Calculated properties

[MS-B86bl] Ni3Cu (space group Pmmn, orthorhombic): calculated E_gap = 0.00 eV
[SevenNet-0 (machine-learned potential)] PbCdSn2S4 (space group I4/mmm, tetragonal) (remark: without LO-TO splitting): highest optical phonon frequency at Γ = 226 1/cm
[DFT-HSE06] cadmium monosulfide (CdS) (space group I-4m2, tetragonal), keeping the MnS lattice: hole effective mass m_h* harmonically averaged over directions = 0.418 m_0 [experiment: unstrained CdS (wurtzite, P63mc): hole mass 0.8 m_e]
[DFT-HSE06] lead monotelluride (PbTe) (space group P63/mmc, hexagonal), uniaxial strain ∥ [0001]: -1%: average transverse strain = 0.399 %
[BEEF-vdW] Y2Ni2O7 (space group Fd-3m): Poisson's ratio ν_H in the Hill approximation = 0.268, polycrystalline longitudinal sound velocity = 7.458 km s⁻¹, aggregate shear-wave velocity V_S = 4.197 km s⁻¹, θ_D from the mean sound velocity = 620.7 K
[DFT-PBEsol] SmAgO2 (space group R-3m): magnetization M = 1.25 Bohr magnetons per atom
[r2SCAN+D3(BJ)] ScSb3S3Te3 (space group Pm): hole effective mass m_h* harmonically averaged over directions = 0.188 m_0
[rVV10] C10H10AgN2S8 (space group P-1, triclinic): DOS within ~0.4 eV of E_F = 0.180 states/eV per atom
[r2SCAN+SOC] InAl4P2As3 (space group I-4m2) (remark: doubtful): electron band mass = 0.40 m_0
[SevenNet-l3i5 (machine-learned potential)] Ba2CoNi3P8 (space group P-4m2, tetragonal): elastic modulus C44 = 38.17 GPa, Poisson's ratio ν_H in the Hill approximation = 0.340, polycrystalline longitudinal sound velocity = 5.204 km s⁻¹, aggregate shear-wave velocity V_S = 2.562 km s⁻¹, θ_D from the mean sound velocity = 328.5 K
[HSEsol] Cu4AgAl5 (space group P4/mmm), -1.2% uniaxial strain along [110]: DOS within ~0.2 eV of E_F = 0.247 states/eV per atom, E(ε) − E(0) = 0.924 meV per atom, uniaxial stress σ (positive in tension) = -1.591 GPa
[MS1] Fe2P2O7 (space group P21/c): maximum site-projected spin moment = 3.688 Bohr magnetons
[WC] YGeSi (space group Cmcm): volume per atom = 20.3 Å3/atom
[HSE06@PBE] scheelite-type CaMoO4 (space group I41/a), +2% biaxial strain in the (001) plane, other dimensions held: calculated E_gap = 5.24 eV [experiment: unstrained CaMoO4 (tetragonal scheelite, I41/a): band gap 4.5 eV (single crystal, optical absorption)]
[DFT-r2SCAN] CuSn2Sb3 (space group Cm, monoclinic), (001) biaxial strain, ε = -1%: DOS within ~0.4 eV of E_F = 0.200 states/eV per atom, E(ε) − E(0) = 2.245 meV per atom, average in-plane stress (tensile positive) = -1.062 GPa
[DFT-HSE06] TaCuAl (space group Imma, orthorhombic) (remark: without LO-TO splitting): highest optical phonon frequency at Γ = 502 1/cm
[DFT-PBEsol] Cs2RbKCd4P4 (space group C2/m), +1% biaxial strain in the (010) plane: volume per atom = 30.4 Å3/atom
[PBEsol+SOC] Ag2MnF6 (space group C2/m, monoclinic): calculated E_gap = 1.39 eV
[DFT-PBEsol] Ni5Cu (space group P-6m2, hexagonal): DOS within ~0.2 eV of E_F = 1.695 states/eV per atom, spin polarization P close to the Fermi level = -77.92 %, maximum site-projected spin moment = 0.634 Bohr magnetons, E_MCA (positive: easy axis, negative: easy plane) = -0.032 meV per atom, magneto-crystalline anisotropy energy (MAE) per volume (positive values favour an easy axis) = -0.486 MJ/m³, orbital magnetic moment of the most magnetic element = 0.044 Bohr magnetons
[DFT-r2SCAN] BaCaAl2O5 (space group Cm, monoclinic), keeping the SrCaAl2O5 lattice (remark: doubtful): hole effective mass m_h* harmonically averaged over directions = 1.590 m_0
[SCAN] W2RuCu (space group P4/mmm, tetragonal): volume per atom = 14.0 Å3/atom
[DFT-r2SCAN] CaCoNiGe2 (space group I-4m2): DOS within ~0.2 eV of E_F = 0.442 states/eV per atom, spin polarization P close to the Fermi level = 16.35 %, G_Hill = 56.96 GPa, aggregate Young's modulus Y (VRH) = 142.6 GPa, elastic modulus C11 = 184.9 GPa, elastic modulus C12 = 35.34 GPa
[DFT-HSE06] Sn2PtSe6 (space group P-3m1, trigonal): calculated E_gap = 0.48 eV
[DFT (LDA)] RhPdP (space group P4/nmm, tetragonal): DOS within ~0.2 eV of E_F = 0.157 states/eV per atom